LDA predicts that ordered Cd₀.₅Zn₀.₅O [No. 99] has a volume of 11.6 Å³/atom.

PBE predicts that double perovskite Cs2AgInBr6 [Fm-3m] (at 1.5 GPa) has a volume of 33.6 Å³/atom.

PBEsol gives GaSc₂BN₄ [No. 156] a volume of 11.4 Å³/atom.

LDA predicts that AgSbSe2 [P4/mmm] has a volume of 22.7 Å³/atom.

PET-OMat-S+D3(BJ) (machine-learned potential) predicts that SnSi₂O₆ [No. 21] has a volume of 16.2 Å³/atom.

MACE-MPA-0 (machine-learned potential) gives CoNi₃ [No. 139] (+3% [001] uniaxial strain) a volume of 11.1 Å³/atom.

PBEsol predicts that PtTaRu₂ [No. 225] has a volume of 14.9 Å³/atom.

PBE gives RbZnScN₂ [No. 115] a volume of 19.5 Å³/atom.

PET-OMAD-S (machine-learned potential) predicts that delta3-MoN ((0001) in-plane biaxial strain of -1.5%) has a volume of 9.6 Å³/atom. Measurements on unstrained MoN (P63mc) find a volume of 10.01 Å³/atom (diffraction).

PBE gives PbCaTi₂O₆ [No. 63] a volume of 12.0 Å³/atom.

rSCAN predicts that t-Se has a volume of 28.7 Å³/atom. When it is measured, the volume is 26.10 Å³/atom (diffraction).

LDA gives ordered Sn₀.₁Si₀.₄Ge₀.₅ [No. 160] a volume of 22.5 Å³/atom.

PBE gives ordered ZnS₀.₅Se₀.₅ [No. 115] ((001) in-plane biaxial strain of +3%) a volume of 22.4 Å³/atom.

PET-OMat-S (machine-learned potential) gives RhCo [No. 6] a volume of 12.7 Å³/atom.

PBE predicts that AlN [No. 216] has a volume of 10.6 Å³/atom. In the lab, AlN (P63mc) shows a volume of 10.43 Å³/atom (diffraction).

PBE gives FeCoNi₂B₄ [No. 25] (Pmm2-ordered, unlike-pair fraction 60%) a volume of 8.0 Å³/atom.

MACE-MPA-0 (machine-learned potential) predicts that LuScZr₂O₇ [No. 74] has a volume of 12.7 Å³/atom.

PBEsol predicts that Sr₂TiSnO₆ [No. 123] (under 7.5 GPa) has a volume of 12.1 Å³/atom.

PBE predicts that WTiO₄ [No. 65] (+2.4% [001] uniaxial strain) has a volume of 11.2 Å³/atom.

r²SCAN predicts that SrSe [No. 225] has a volume of 30.9 Å³/atom. Experiment gives it a volume of 30.23 Å³/atom (diffraction).

GFN1-xTB (tight binding) predicts that 10H-SiC [P3m1] (+1.2% biaxial strain in the (0001) plane) has a volume of 11.5 Å³/atom. Experimentally, unstrained SiC (P3m1) has a volume of 10.34 Å³/atom (diffraction).

PET-OMat-S (machine-learned potential) predicts that Ba₂FeSnO₆ [No. 47] (remark: doubtful) has a volume of 14.0 Å³/atom.

PBEsol predicts that α-LiAlO2 [R-3m] (+2.4% biaxial strain in the (0001) plane) has a volume of 8.4 Å³/atom. In experiments on unstrained LiAlO2 (P41212), the volume is 10.52 Å³/atom (diffraction).

PET-OMAD-S (machine-learned potential) predicts that rock-salt TlBr (+1.2% [001] uniaxial strain) has a volume of 35.5 Å³/atom. Experiment gives unstrained TlBr (Pm-3m) a volume of 31.52 Å³/atom (diffraction).

r²SCAN predicts that LiSbSe₂ [No. 67] has a volume of 23.2 Å³/atom.

PET-MAD-S 1.6 (machine-learned potential) gives BaSb₂ [No. 11] (+1.5% [010] uniaxial strain) a volume of 36.4 Å³/atom.

r²SCAN predicts that rock-salt TiC has a volume of 10.2 Å³/atom. In the lab, it shows a volume of 10.13 Å³/atom (diffraction).

rev-vdW-DF2 gives InScBiI [No. 187] a volume of 32.5 Å³/atom.

SevenNet-l3i5 (machine-learned potential) predicts that RuSi [P-6m2] has a volume of 13.4 Å³/atom.

CHGNet 0.3.0 (machine-learned potential) predicts that high-temperature V3O5 [C2/c] (-3% biaxial strain in the (001) plane) has a volume of 10.6 Å³/atom. Experiment gives unstrained V3O5 (C2/c) a volume of 10.17 Å³/atom (diffraction).

PET-OMat-S (machine-learned potential) gives Mn₆Mg₂CN [No. 123] a volume of 11.7 Å³/atom.

PET-OMat-S (machine-learned potential) predicts that Ba2ZnS3 [Pnma] (-0.5% biaxial strain in the (001) plane) has a volume of 27.4 Å³/atom. As measured, unstrained Ba2ZnS3 (Pnma) has a volume of 26.74 Å³/atom (diffraction).